Simulation summary

Within DFT-PBE, NaAg₂AlF₆ (space group Fm-3m, No. 225) is found to have a magnetization M of 0.00 μB per atom.

Within r2SCAN+U, BaCo2ThO6 (space group P21/m) is found to have a formation enthalpy of -2.46 eV atom⁻¹.

Within r2SCAN+U, CaNi(SeO₃)₂ (space group P2₁/c, No. 14) is found to have a largest local moment of 1.72 μ_B, a saturation magnetization of 0.00 T and an energy change from FM to the most stable non-FM ordering of -14 meV per magnetic atom.

AlRhO₂(OH)₂ (space group Pm, No. 6) was studied in r2SCAN+rVV10, where its formation enthalpy equals -1.76 eV atom⁻¹.

Within a fit to the RPA's screening (on r2SCAN's bands), CaSiN2 (space group I-42d) is found to have a range-separation parameter of the model dielectric function of 1.43 Å⁻¹.

Li₂Mg₂BN₃ (space group P-4m2, No. 115) was studied in DFT-r2SCAN, where its ρ equals 2.06 g cm⁻³, its ΔE vs. competing phases equals 23 meV per atom and its E_coh per atom equals 4.35 eV atom⁻¹.

Co3O4 (space group Fdd2) was studied in r2SCAN+U, where its formation enthalpy equals -1.07 eV atom⁻¹. In experiments on Co3O4 (spinel, Fd-3m), the formation enthalpy is -210 kcal/mol (298 K).

MnPtF₆ (space group Fm-3m, No. 225) was studied in r2SCAN+U, where its cell volume per atom equals 16.0 A^3/atom. In experiments on MnPtF6 (R-3), the volume is 13.30 Å³/atom (diffraction).

Within r2SCAN+rVV10, CsPd₂P₂ (space group Cmcm, No. 63) is found to have a cell volume per atom of 24.3 A^3/atom.

BiSn2Se2I3 (space group Cmc21) was studied in r2SCAN+rVV10, where its magnetization M equals 0.00 μB per atom.

ordered Mg₀.₅Hg₀.₅Br (space group P-3m1, No. 164) was studied in DFT-HSE06, where its calculated minimum direct band gap equals 3.22 eV.

LiCu₃SiS₄ (space group P-43m, No. 215) was studied in DFT-HSE06, where its calculated minimum direct band gap equals 2.52 eV.

Within DFT-PBE, Ga₂(HPO₃)₃·H₂O (space group P1, No. 1) is found to have a cell volume per atom of 16.1 A^3/atom.

Within DFT-r2SCAN, LiAlSi2N4 (space group Pc) is found to have a formation enthalpy of -1.40 eV atom⁻¹.

Within DFT-HSE06, Hf₂TiS₆ (space group P-31m, No. 162) is found to have a calculated minimum direct band gap of 2.08 eV.

Within r2SCAN+rVV10, Mg₈O₇(OH)₂ (space group Cm, No. 8) is found to have a calculated band gap E_g of 4.68 eV.

Na2IrO4 (space group C2/c) was studied in r2SCAN+rVV10, where its calculated band gap E_g equals 0.77 eV.

ordered K₀.₅Na₀.₅Cl (space group R-3m, No. 166) was studied in r2SCAN+rVV10, where its calculated band gap E_g equals 5.79 eV.

Within optB86b-vdW, GaI₂Br (space group C2/m, No. 12) is found to have a ρ of 4.22 g cm⁻³ and a ΔE vs. competing phases of 15 meV per atom.

Within DFT-r2SCAN, EuPt₃B (space group Fd-3m, No. 227) is found to have a ρ of 13.54 g cm⁻³, a ΔE vs. competing phases of 333 meV per atom, an E_coh per atom of 5.58 eV atom⁻¹ and a DOS at E_F of 0.91 per eV per atom.

W₂Se₇ (space group P3m1, No. 156) was studied in r2SCAN+rVV10, where its cell volume per atom equals 23.1 A^3/atom.

Within DFT-PBE, Cs₄SrSb₂ (space group I-42d, No. 122) is found to have a ρ of 3.36 g cm⁻³, a ΔE vs. competing phases of 58 meV per atom, an E_coh per atom of 1.91 eV atom⁻¹ and a DOS at E_F of 0.10 per eV per atom.

CaLa3Co4O12 (space group Im-3) was studied in PBE+U, where its ρ equals 6.37 g cm⁻³ and its DOS at E_F equals 0.10 per eV per atom.

Ba₂TaRhSe₆ (space group P-3m1, No. 164) was studied in r2SCAN+rVV10, where its cell volume per atom equals 25.8 A^3/atom.